| formula | space group | observed | theory | E_form [eV atom⁻¹] |
|---|---|---|---|---|
| La₂IrI | #164 | - | r²SCAN+rVV10 | -1.17 |
| Sr3Pd3CdAs4 | Pmmm | - | DFT-r2SCAN | -0.92 |
| PtCdIn | #216 | - | DFT-r2SCAN | -0.47 |
| TlSeH | P21/m | - | DFT-r2SCAN | -0.24 |
| LaCuAl₄Ge₂ | #123 | - | DFT-PBEsol | -0.36 |
| CaPdSb | #62 | - | r²SCAN+rVV10 | -1.01 |
| H5O2F | C2 | - | DFT-r2SCAN | -1.21 |
| orthorhombic SnCl₂ | - | formation enthalpy -325.1 kJ/mol (298 K) | DFT-r2SCAN | -1.14 |
| RbMoO3(OH) | P1 | - | DFT-r2SCAN | -1.93 |
| Cs4Br9Cl3 | Pmn21 | - | r²SCAN+rVV10 | -1.20 |
| Ag3GaI4 | Pm-3m | - | r²SCAN+rVV10 | -0.23 |
| BaCdOS | #186 | - | DFT-r2SCAN | -1.90 |
| CaTe₃ | #152 | - | DFT-r2SCAN | -0.88 |
| SbBO₃ | #7 | - | rev-vdW-DF2 | -1.87 |
| zeolite ABW-type LiZnAsO₄·H₂O | - | - | DFT-r2SCAN | -1.54 |
| alpha-MnS | Fm-3m | formation enthalpy -213.4 kJ/mol (298 K, Mills's evaluation of mainly calorimetric measurements) | DFT-HSE06 | -1.17 |